At the r2SCAN+rVV10 level, β-As2Te3 in R-3m shows a linear pressure coefficient of E<sub>g</sub> of -83.3 meV/GPa, a theoretical ∂E<sub>g</sub>/∂(ln V) of 2.42 eV, a theoretical derivative of the smallest direct gap with respect to ln V of 3.94 eV and a bulk modulus of elasticity of 29.1 GPa. When it is measured, the bulk modulus is 37 GPa (295 K, synchrotron powder XRD in a diamond anvil cell).

According to r2SCAN+rVV10, CH3Cl3Sn in Pnma has a linear pressure coefficient of E<sub>g</sub> of -144 meV/GPa, a theoretical ∂E<sub>g</sub>/∂(ln V) of 1.21 eV, a theoretical derivative of the smallest direct gap with respect to ln V of 1.21 eV and a bulk modulus of elasticity of 8.4 GPa.

According to r2SCAN meta-GGA, CaAg(SeO<sub>3</sub>)<sub>2</sub> in C2/c has a linear pressure coefficient of E<sub>g</sub> of 4.9 meV/GPa, a theoretical ∂E<sub>g</sub>/∂(ln V) of -0.23 eV, a theoretical derivative of the smallest direct gap with respect to ln V of -0.31 eV, a volume dependence of the magnetic moment, ∂ln m/∂ln V of -0.08 and a bulk modulus of elasticity of 47.2 GPa.

According to r2SCAN meta-GGA, CsTh<sub>2</sub>(PO<sub>4</sub>)<sub>3</sub> in C2/c has a linear pressure coefficient of E<sub>g</sub> of 41.9 meV/GPa, a theoretical ∂E<sub>g</sub>/∂(ln V) of -4.05 eV, a theoretical derivative of the smallest direct gap with respect to ln V of -4.22 eV and a bulk modulus of elasticity of 96.6 GPa.

At the r2SCAN+rVV10 level, Ag<sub>2</sub>GeSe<sub>2</sub>S in Cmc2<sub>1</sub> shows a linear pressure coefficient of E<sub>g</sub> of 23.9 meV/GPa, a theoretical ∂E<sub>g</sub>/∂(ln V) of -1.19 eV and a bulk modulus of elasticity of 49.7 GPa.

According to r2SCAN+U, FeGa2F9 in P-3m1 has a linear pressure coefficient of E<sub>g</sub> of 3.0 meV/GPa, a theoretical ∂E<sub>g</sub>/∂(ln V) of -0.37 eV, a theoretical derivative of the smallest direct gap with respect to ln V of -0.40 eV, a volume dependence of the magnetic moment, ∂ln m/∂ln V of 0.01 and a bulk modulus of elasticity of 123 GPa.

At the r2SCAN meta-GGA level, Ag2Cr2TiSe6 in P-31m shows a linear pressure coefficient of E<sub>g</sub> of -29.8 meV/GPa, a theoretical ∂E<sub>g</sub>/∂(ln V) of 1.90 eV, a volume dependence of the magnetic moment, ∂ln m/∂ln V of 0.33 and a bulk modulus of elasticity of 63.8 GPa.

At the r2SCAN meta-GGA level, Y2(CN2)3 in C2/m shows a linear pressure coefficient of E<sub>g</sub> of -3.4 meV/GPa, a theoretical ∂E<sub>g</sub>/∂(ln V) of 0.33 eV, a theoretical derivative of the smallest direct gap with respect to ln V of -0.49 eV and a bulk modulus of elasticity of 96.4 GPa.

At the r2SCAN meta-GGA level, ZrTiNi<sub>2</sub>Sn<sub>2</sub> in Pm shows a linear pressure coefficient of E<sub>g</sub> of 4.3 meV/GPa, a theoretical ∂E<sub>g</sub>/∂(ln V) of -0.57 eV, a theoretical derivative of the smallest direct gap with respect to ln V of -0.57 eV and a bulk modulus of elasticity of 134 GPa.

At the r2SCAN+rVV10 level, orthorhombic SrTeS3 in Pna21, orthorhombic shows a linear pressure coefficient of E<sub>g</sub> of -184 meV/GPa, a theoretical ∂E<sub>g</sub>/∂(ln V) of 5.81 eV, a theoretical derivative of the smallest direct gap with respect to ln V of 5.81 eV and a bulk modulus of elasticity of 31.7 GPa.

According to r2SCAN meta-GGA, CaNbSi<sub>2</sub>O<sub>7</sub> in C2 has a linear pressure coefficient of E<sub>g</sub> of -2.2 meV/GPa, a theoretical ∂E<sub>g</sub>/∂(ln V) of 0.33 eV, a theoretical derivative of the smallest direct gap with respect to ln V of 0.07 eV, a volume dependence of the magnetic moment, ∂ln m/∂ln V of 0.16 and a bulk modulus of elasticity of 151 GPa.

At the r2SCAN meta-GGA level, Ca(AsF6)F in P-1 shows a linear pressure coefficient of E<sub>g</sub> of 20.1 meV/GPa, a theoretical ∂E<sub>g</sub>/∂(ln V) of -0.81 eV, a theoretical derivative of the smallest direct gap with respect to ln V of -0.80 eV and a bulk modulus of elasticity of 40.1 GPa.

At the r2SCAN meta-GGA level, CaP<sub>2</sub>N<sub>4</sub> in Cc shows a linear pressure coefficient of E<sub>g</sub> of 28.4 meV/GPa, a theoretical ∂E<sub>g</sub>/∂(ln V) of -3.18 eV, a theoretical derivative of the smallest direct gap with respect to ln V of -3.02 eV and a bulk modulus of elasticity of 112 GPa.

At the r2SCAN meta-GGA level, Li<sub>4</sub>Sr<sub>3</sub>Ge<sub>2</sub>N<sub>6</sub> in C2/m shows a linear pressure coefficient of E<sub>g</sub> of 52.7 meV/GPa, a theoretical ∂E<sub>g</sub>/∂(ln V) of -4.79 eV and a bulk modulus of elasticity of 90.8 GPa.

At the r2SCAN+U level, Ca<sub>2</sub>MoO<sub>4</sub>F in C2/m shows a linear pressure coefficient of E<sub>g</sub> of -9.2 meV/GPa, a theoretical ∂E<sub>g</sub>/∂(ln V) of 0.94 eV, a volume dependence of the magnetic moment, ∂ln m/∂ln V of 0.08 and a bulk modulus of elasticity of 102 GPa.

According to r2SCAN meta-GGA, Sr<sub>5</sub>Co<sub>2</sub>N<sub>4</sub> in P4/ncc has a linear pressure coefficient of E<sub>g</sub> of 11.0 meV/GPa, a theoretical ∂E<sub>g</sub>/∂(ln V) of -0.64 eV, a theoretical derivative of the smallest direct gap with respect to ln V of -0.66 eV, a volume dependence of the magnetic moment, ∂ln m/∂ln V of 0.21 and a bulk modulus of elasticity of 57.9 GPa.

At the r2SCAN meta-GGA level, Ca2Mg(PO4)2·2H2O in P-1 shows a linear pressure coefficient of E<sub>g</sub> of 82.0 meV/GPa, a theoretical ∂E<sub>g</sub>/∂(ln V) of -7.18 eV, a theoretical derivative of the smallest direct gap with respect to ln V of -7.07 eV and a bulk modulus of elasticity of 87.5 GPa.

According to r2SCAN+U, inverse weberite ZnFeF<sub>5</sub>·2H<sub>2</sub>O has a linear pressure coefficient of E<sub>g</sub> of -41.9 meV/GPa, a theoretical ∂E<sub>g</sub>/∂(ln V) of 2.50 eV, a theoretical derivative of the smallest direct gap with respect to ln V of 2.55 eV, a volume dependence of the magnetic moment, ∂ln m/∂ln V of 0.01 and a bulk modulus of elasticity of 59.7 GPa.

According to r2SCAN+U, NiRuF<sub>6</sub> in R-3 has a linear pressure coefficient of E<sub>g</sub> of -5.1 meV/GPa, a theoretical ∂E<sub>g</sub>/∂(ln V) of 0.19 eV, a theoretical derivative of the smallest direct gap with respect to ln V of 0.07 eV, a volume dependence of the magnetic moment, ∂ln m/∂ln V of 0.06 and a bulk modulus of elasticity of 38.3 GPa.

At the r2SCAN meta-GGA level, Sr<sub>2</sub>Zr<sub>3</sub>O<sub>8</sub> in C2/m shows a linear pressure coefficient of E<sub>g</sub> of 6.4 meV/GPa, a theoretical ∂E<sub>g</sub>/∂(ln V) of -0.71 eV, a theoretical derivative of the smallest direct gap with respect to ln V of -0.74 eV and a bulk modulus of elasticity of 111 GPa.

According to r2SCAN meta-GGA, Li3RhH6 in Pnma has a linear pressure coefficient of E<sub>g</sub> of -42.5 meV/GPa, a theoretical ∂E<sub>g</sub>/∂(ln V) of 1.65 eV, a theoretical derivative of the smallest direct gap with respect to ln V of 0.55 eV and a bulk modulus of elasticity of 38.7 GPa.

At the r2SCAN+U level, Mg2NiO4 in Imma shows a linear pressure coefficient of E<sub>g</sub> of -0.1 meV/GPa, a theoretical ∂E<sub>g</sub>/∂(ln V) of 0.02 eV, a theoretical derivative of the smallest direct gap with respect to ln V of -0.67 eV and a bulk modulus of elasticity of 160 GPa.

At the r2SCAN+rVV10 level, C32H20N4 in P-1 shows a linear pressure coefficient of E<sub>g</sub> of -207 meV/GPa, a theoretical ∂E<sub>g</sub>/∂(ln V) of 2.25 eV, a theoretical derivative of the smallest direct gap with respect to ln V of 1.37 eV and a bulk modulus of elasticity of 10.9 GPa.

According to r2SCAN+rVV10, AgAlSiTe<sub>4</sub> in I-4 has a linear pressure coefficient of E<sub>g</sub> of -103 meV/GPa, a theoretical ∂E<sub>g</sub>/∂(ln V) of 3.59 eV, a theoretical derivative of the smallest direct gap with respect to ln V of 0.55 eV and a bulk modulus of elasticity of 35.0 GPa.